CuAuCs4As2 (C2/m), +0.75% uniaxial strain along [100]; EV93; computed smallest valence-to-conduction band gap at the same k-point 1.281 eV
LiH4WNS4 (I-4); DD-PBE0+SOC; computed smallest valence-to-conduction band gap at the same k-point 3.456 eV
AlIn3P4 (R3m), on the lattice of In3AlAs4; GW (G0W0@r2SCAN); computed smallest valence-to-conduction band gap at the same k-point 1.177 eV; vs experimental value: AlIn3P4 (alloy, P63mc): band gap = 2.05 eV (nanostructure, 300 K, cathodoluminescence)
TiAs2S6 (R3), +1.5% biaxial strain in the (0001) plane; HSE06+D3; computed smallest valence-to-conduction band gap at the same k-point 2.390 eV; strain energy 2.315 meV/atom; direction-averaged in-plane stress σ_ip (positive for tension) 1.284 GPa
AlGa4N5 (I-4); HSE06; computed smallest valence-to-conduction band gap at the same k-point 3.501 eV; vs experimental value: Al0.2Ga0.8N (alloy, wurtzite, P63mc): band gap = 3.88 eV (film, 295 K, optical transmission)
delafossite YCuO2 (R-3m), -2% biaxial strain in the (11-20) plane; HSE06; computed smallest valence-to-conduction band gap at the same k-point 3.960 eV; strain energy 10.48 meV/atom; direction-averaged in-plane stress σ_ip (positive for tension) -5.548 GPa
AuRbS2 (P4/mbm); HSEsol; computed smallest valence-to-conduction band gap at the same k-point 2.544 eV
Lu2SrS2H4 (I4/mmm), -0.5% uniaxial strain along [100]; r2SCAN0; computed smallest valence-to-conduction band gap at the same k-point 3.666 eV
AlN; PBEsol+D3(BJ); computed smallest valence-to-conduction band gap at the same k-point 4.142 eV; vs experimental value: band gap = 5.9 eV (wurtzite, 300 K)
Lu2H2ClI3 (P3m1); SCAN; computed smallest valence-to-conduction band gap at the same k-point 3.647 eV
B3 BeTe; PBEsol; computed smallest valence-to-conduction band gap at the same k-point 3.588 eV; vs experimental value: smallest direct gap = 4.1 eV (298 K)
AsSeI (P3m1); rev-vdW-DF2; computed smallest valence-to-conduction band gap at the same k-point 1.214 eV
Cd2Mg4S5Se (R3m); HSE06; computed smallest valence-to-conduction band gap at the same k-point 2.950 eV
CaMgSn2O6 (Imm2); PBEsol; computed smallest valence-to-conduction band gap at the same k-point 1.921 eV
Na2PbSnCl6 (R3), -2% uniaxial strain along [0001]; LDA; computed smallest valence-to-conduction band gap at the same k-point 3.401 eV
ZnMg4O5 (I4/m), +1% biaxial strain in the (100) plane; vdW-DF3-opt2; computed smallest valence-to-conduction band gap at the same k-point 3.851 eV
GaAl4Sb4As (Imm2); evGW0@r2SCAN; computed smallest valence-to-conduction band gap at the same k-point 1.476 eV
Al5In2P7 (I-4m2), on the lattice of In2Al5As7; HSE06; computed smallest valence-to-conduction band gap at the same k-point 2.224 eV
In5Al2As5P2 (R3m); TASK; computed smallest valence-to-conduction band gap at the same k-point 1.387 eV
K2LuTlI6 (R3); r2SCAN+D3(BJ)-ATM; computed smallest valence-to-conduction band gap at the same k-point 3.756 eV
NaSbSe2 (R-3m), -1.5% biaxial strain in the (11-20) plane; HSE06; computed smallest valence-to-conduction band gap at the same k-point 1.388 eV; strain energy 3.008 meV/atom; direction-averaged in-plane stress σ_ip (positive for tension) -1.277 GPa; vs experimental value: unstrained NaSbSe2 (Fm-3m): band gap = 1.3 eV (298 K, approximate)
HP-Bi2O3; r2SCAN0+SOC; computed smallest valence-to-conduction band gap at the same k-point 3.704 eV; vs experimental value: Bi2O3 (β, tetragonal, P-421c): band gap = 2.58 eV
Ag2CdSnSTe3 (Cm), -3% uniaxial strain along [010]; GW (G0W0@r2SCAN); computed smallest valence-to-conduction band gap at the same k-point 0.559 eV
Au2InAsTe4 (P1); sX-LDA; computed smallest valence-to-conduction band gap at the same k-point 0.745 eV
ilmenite-type SnCaO3; HSE06; computed smallest valence-to-conduction band gap at the same k-point 5.098 eV
B4PAsSb2 (R3m), +0.5% uniaxial strain along [11-20]; HSE06; computed smallest valence-to-conduction band gap at the same k-point 1.964 eV; strain energy 0.323 meV/atom; uniaxial stress σ (positive in tension) 1.343 GPa
LaKO2 (P6_3/mmc); PBEsol; computed smallest valence-to-conduction band gap at the same k-point 3.811 eV
Mg6TeS4Se (Cm); B1WC; computed smallest valence-to-conduction band gap at the same k-point 3.782 eV
AgYO2 (C2/m); B1WC; computed smallest valence-to-conduction band gap at the same k-point 4.388 eV
Hg2Te2Se3S (Cm); r2SCAN+D4; computed smallest valence-to-conduction band gap at the same k-point 0.803 eV
Ba2ScBiO6 (R-3), -1% biaxial strain in the (0001) plane; M05-2X; computed smallest valence-to-conduction band gap at the same k-point 7.100 eV
SnAlTe3 (P-31m); HSE06; computed smallest valence-to-conduction band gap at the same k-point 1.297 eV